DFT results

barium-I, +3% (001) biaxial strain by PET-OMat-S (machine-learned potential) => volume 65.2 Å³/atom; vs experimental value: unstrained Ba (Im-3m): volume = 62.50 Å³/atom (5 K, diffraction)
aluminum tetraoxycarbide (Cmc21) by LDA => volume 12.2 Å³/atom; vs experimental value: volume = 12.46 Å³/atom (diffraction)
Cs2AgCl7 (I4/mmm), +0.8% uniaxial strain along [001] by MACE-MPA-0 (machine-learned potential) => volume 34.4 Å³/atom
barium orthogermanate (I4/mmm) by r²SCAN => volume 14.9 Å³/atom
Cs3Ag3P2 (R-3m) by GGA-PBEsol => volume 30.2 Å³/atom
SrPtSn (P4/nmm) by r2SCAN+SOC => volume 27.0 Å³/atom; vs experimental value: SrPtSn (Pnma): volume = 23.97 Å³/atom (diffraction)
Sn2Ge2S3Se (Cm) by GGA-PBEsol => volume 22.4 Å³/atom
tau-manganese aluminum, -0.8% (110) biaxial strain by SCAN => volume 13.0 Å³/atom
WV (Fd-3m) by PET-MAD-S 1.6 (machine-learned potential) => volume 14.8 Å³/atom
VHfS3Se (P3m1) by rVV10 => volume 21.3 Å³/atom
Y3Cd2Ag (P4/mmm) by HISS+SOC => volume 25.7 Å³/atom
LiNO2 (Amm2) by MACE-MPA-0 (machine-learned potential) => volume 12.1 Å³/atom
Rb2LiIrCl6 (I4/m) by GGA-PBEsol => volume 23.6 Å³/atom
Ca2Mg2AsS2Cl (Imm2) by HSE06 => volume 21.9 Å³/atom
YZrSnC (P-3m1) by HSE06 => volume 19.9 Å³/atom
MgLa2 (I4/mmm) by GGA-PBEsol => volume 31.3 Å³/atom